With DFT-r2SCAN, we obtain for Sr2Au6In [Fm-3m] a volume per atom of 24 Å³/atom.

With DFT-r2SCAN, we obtain for Sr10N4SeS3 [P1, no. 1] (under biaxial strain of -2% in the (010) plane) a volume per atom of 25 Å³/atom.

With DFT-r2SCAN, we obtain for Ru2B3 [P6_3/mmc, no. 194] (under 10 GPa) a volume per atom of 9 Å³/atom. As measured, Ru2B3 (P63/mmc) at ambient pressure has a volume of 9.36 Å³/atom (diffraction).

With DFT-r2SCAN, we obtain for Hf2CS MAX phase a volume per atom of 15 Å³/atom.

Calculations on body-centered cubic strontium (under biaxial strain of +1.5% in the (111) plane) with DFT (LDA) yield a volume per atom of 49 Å³/atom. In experiments on unstrained Sr (Fm-3m), the volume is 56.32 Å³/atom (diffraction).

Calculations on Zn4SSe3 [Amm2, no. 38] (uniaxial strain ε = -1% along [010]) with Stillinger-Weber (force field) yield a volume per atom of 22 Å³/atom.

Calculations on germanium diselenide [I-42d, no. 122] (under biaxial strain of -1% in the (110) plane) with MACE-MPA-0 (machine-learned potential) yield a volume per atom of 29 Å³/atom.

With SOGGA, we obtain for CeMn3B2 [P6/mmm, no. 191] a volume per atom of 11 Å³/atom.